SrBrI [C2/m, no. 12] by hybrid DFT (HSE06) => calculated band gap 5.08 eV; vs experiment: SrBrI (Pnma): optical gap 5.7 eV (78 K)
Cu3Al [Pmm2] by DFT-PBEsol => calculated band gap 0.00 eV
MgCdZn3Te5 (magnesium cadmium zinc telluride) [R3m, no. 160] by DFT (r2SCAN) => density 5.223 g/cm³, mean distance to the nearest neighbour 2.692 Å, lattice constant a 4.423 Å, lattice constant c 54.65 Å, mean distance from the Te site to its 4 nearest neighbours 2.719 Å
ScAgIn2 intermetallic [Fm-3m, no. 225] by DFT (r2SCAN) (remark: without LO-TO splitting) => highest zone-center phonon 189 cm⁻¹
Ba2Ag [Amm2] by hybrid DFT (HSE06) => calculated band gap 0.00 eV
Na4RaP2 (sodium radium phosphide) [R-3m, no. 166], -1% uniaxial strain parallel to [1-100] by hybrid DFT (HSE06) => lowest optical phonon at the zone centre (negative if imaginary) 56.14 cm⁻¹
CaNiZnSi2 (calcium nickel zinc silicide) [I-4m2, no. 119] by DFT-PBEsol => lowest optical phonon at the zone centre (negative if imaginary) 110.8 cm⁻¹
CaAl2O4 (calcium aluminum oxide) [P2_1/m, no. 11], (001) plane strained biaxially by -1.6% by rigid-ion Morse (force field) => volume 10.0 Å³ per atom; vs experiment: unstrained CaAl2O4 (P21/c): volume 12.73 Å³/atom (diffraction)
CrIr3 intermetallic [Pm-3m, no. 221], (110) plane strained biaxially by +0.75% by LDA (VWN) => density of states within about 0.2 eV of the Fermi level 0.764 states/eV per atom, mean Fermi velocity 5.337 10⁵ m/s, spin polarisation near the Fermi level 40.15 %, largest spin moment on one atom 1.531 μB
SnGe2O6 [Ima2] by MS0 (remark: doubtful: it includes the strain energy of another functional's geometry) => formation energy -1.65 eV per atom
YInSSe [R3m, no. 160] by MACE-MPA-0 (machine-learned potential) => elastic constant C44 3.39 GPa, Poisson's ratio (Hill average) 0.304
ordered ZrAl0.5In0.5 [I4/mmm, no. 139] by r²SCAN+SOC => formation energy -0.45 eV per atom
Y4SbP2Se [P2/m] by hybrid DFT (HSE06) => formation energy -1.82 eV per atom
Be4SiC3N8 [C2] by HSE06+BSE => binding energy of the lowest direct exciton 0.618 eV, refractive index at 589 nm with excitons 2.036
Hf3RuZn2 intermetallic [P4/mmm, no. 123] by DFT (r2SCAN) => volume 17.4 Å³ per atom
ordered Sn0.125Ge0.125Si0.75 [Cm, no. 8] by r²SCAN+rVV10 => energy of mixing from SnSi3 and GeSi3 in the C2/m structure -0.341 meV/atom